{"compound": "perovskite LuNiO3", "space_group": "Pnma, no. 62", "method": "r2SCAN+rVV10", "bulk modulus B [GPa]": 215}
{"compound": "Si2TaZr2", "space_group": "P4/mbm, no. 127", "method": "r²SCAN", "net spin moment [μB per atom]": 0.0}
{"compound": "Au2O3Si", "space_group": "P212121, no. 19", "method": "r²SCAN", "ΔH_f [eV/atom]": -1.3}
{"compound": "tetragonal ReSi2", "system": "(110) facet", "method": "r2SCAN+rVV10", "work function φ [eV]": 4.7, "measured": "ReSi2 (phase not stated): work function 4.02 eV"}
{"compound": "Li5Fe3Ti2O10", "space_group": "P1", "method": "r2SCAN+U", "bulk modulus B [GPa]": 126}
{"compound": "Bi2Pb5S8", "space_group": "Cmcm, no. 63", "method": "r²SCAN", "volumetric mass density [g/cm³]": 7.14, "formation energy with respect to competing phases [meV atom⁻¹]": 14, "crystal binding energy relative to isolated atoms [eV/atom]": 3.39}
{"compound": "Y6CoTe2", "space_group": "Amm2", "method": "r²SCAN", "largest atom-resolved magnetic moment [μ_B]": 1.31, "magnetization [T]": 0.00, "spin polarization ratio at the Fermi energy (absolute value) [%]": 0.00, "energy of the lowest non-ferromagnetic order relative to the ferromagnetic state [meV per magnetic atom]": -16}
{"compound": "GeHf3O8", "space_group": "I-42m, no. 121", "system": "P at an interstitial site", "method": "the study of a defect (r2SCAN, against HSE06's band edges)", "defect formation energy (DFE) with E_F at the center of the band gap, under defect-favoring growth conditions [eV]": 6.31, "ΔE_f of the interstitial (E_F at mid-gap, μ of the pure element) [eV]": 4.39}
{"compound": "Cd2Te3Zn", "space_group": "Cc, no. 9", "method": "a fit to the RPA's screening (on r2SCAN's bands)", "reciprocal screening length [Å⁻¹]": 1.14}
{"compound": "La2O5Sr2", "space_group": "Cmce, no. 64", "method": "DD-r2SCANH with spin-orbit coupling", "calculated bandgap energy [eV]": 5.9}
{"compound": "As2Mn2Ra", "space_group": "I4/mmm, no. 139", "system": "(001) facet, spin-restricted", "method": "r²SCAN", "IP [eV]": 1.3}
{"compound": "Ag2ZnIn2S5", "space_group": "C2", "system": "elements: metals", "method": "HSE", "lowest antisite pair formation energy [eV]": 0.19}
{"compound": "Bi2CoY6", "space_group": "Imm2, no. 44", "method": "r2SCAN+rVV10", "surface energy for the energetically favored orientation and termination [J m-2]": 1.02, "work function of the most stable termination of the lowest-energy surface [eV]": 3.22}
{"compound": "CdSSeZn", "space_group": "R3m, no. 160", "system": "(11-20) facet", "method": "r2SCAN+rVV10", "electron affinity at the semilocal level [eV]": 4.47, "ionization potential (semilocal DFT) [eV]": 5.61}
{"compound": "FMoO4Tm", "space_group": "P21/c, no. 14", "method": "HSE", "remark": "4f levels left out", "calculated bandgap energy [eV]": 5.4}
{"compound": "SnB2O3F2", "space_group": "P31m", "system": "(10-10) surface", "method": "r²SCAN", "r2SCAN energy change on adsorption of H2 without dissociation [eV]": -0.06}
{"compound": "BaCu", "space_group": "R-3m", "method": "r2SCAN+rVV10", "bulk modulus B [GPa]": 19}
{"compound": "LaO3Pt", "space_group": "Pbcm, no. 57", "method": "r²SCAN", "largest atom-resolved magnetic moment [μ_B]": 0.40, "magnetization [T]": 0.00, "energy of the lowest non-ferromagnetic order relative to the ferromagnetic state [meV per magnetic atom]": -5}
{"compound": "CsGdBeTe3", "space_group": "Cmcm", "method": "HSE", "calculated bandgap energy [eV]": 2.1}
{"compound": "wurtzite-derived MoN4Zn3", "method": "G0W0@r2SCAN", "calculated difference between the direct and fundamental G0W0 band gaps without excitonic effects [eV]": 0.23}
{"compound": "Ge6Mn6Sc", "space_group": "P6/mmm, no. 191", "system": "(10-11) facet", "method": "RPBE", "surface energy per unit area [J m-2]": 1.4}
{"compound": "Ti6CO2", "space_group": "P-31m", "system": "interstitial Al", "method": "r²SCAN", "change in total magnetization of the cell upon insertion of one Al atom [μ_B]": 0.00}
{"compound": "Mo9Se11", "space_group": "P63/m, no. 176", "method": "r²SCAN", "atomic volume [Å³ per atom]": 24, "measured": "volume 23.29 Å³/atom (293 K, diffraction)"}
{"compound": "Rb8Na", "space_group": "I4/mmm", "method": "r2SCAN+rVV10", "remark": "the magnetic order is undecided", "largest atom-resolved magnetic moment [μ_B]": 0.07, "magnetization [T]": 0.00, "spin polarization ratio at the Fermi energy (absolute value) [%]": 8}
{"compound": "Al24NbO48Y7", "space_group": "P1, no. 1", "method": "r²SCAN", "remark": "the magnetic order is undecided", "net spin moment [μB per atom]": 0.0}
{"compound": "AlCsO2", "space_group": "Fd-3m, no. 227", "method": "r2SCAN+rVV10", "conduction-band effective mass [m_e]": 0.36}
{"compound": "SiXe15N16H16O48F32", "space_group": "Cm", "method": "r2SCAN+D4", "ΔH_f [eV/atom]": -0.6}
{"compound": "pyrochlore Lu2O7Sn2", "method": "r2SCAN, Reuss's bound at 300 K", "bulk modulus in the Reuss approximation at T = 300 K from the r2SCAN meta-GGA [GPa]": 184.2}
{"compound": "BrCa2H3", "space_group": "P-3m1, no. 164", "method": "DD-r2SCANH with spin-orbit coupling", "calculated bandgap energy [eV]": 3.5}
{"compound": "Mo2BeB", "space_group": "Amm2", "system": "(015) surface", "method": "r²SCAN", "surface energy per unit area [J m-2]": 3.6}
{"compound": "GaLa3O6", "space_group": "Cmc21, no. 36", "system": "start: r²SCAN", "method": "G0W0@r2SCAN", "minimum over k of E_c(k) − E_v(k) in r2SCAN-based G0W0 [eV]": 6.32, "ΔE_g (direct minus fundamental, G0W0 from r²SCAN) [eV]": 0.20}
{"compound": "HoRuSi2", "space_group": "P21/m, no. 11", "system": "(100) facet", "method": "r²SCAN", "surface energy per unit area [J m-2]": 1.5}